- cubic CoPd (Pm3̄m): SCAN D(E) averaged from about 0.2 eV below to about 0.2 eV above EF 0.727 states/eV per atom, mean Fermi velocity ⟨vF⟩ 4.304 10⁵ m/s, degree of spin polarisation around EF -77.84 %, maximum site-projected spin moment 2.119 μB; vs expt.: Co0.5Pd0.5 (alloy, Fm-3m): ordered moment 1.97 μB (for Co, magnetic diffuse neutron scattering)
- trigonal Ga₂AlP₃ (P3m1), -0.5% biaxial strain in the (11-20) plane: PBE lattice strain perpendicular to the (112̄0) planes 0.273 %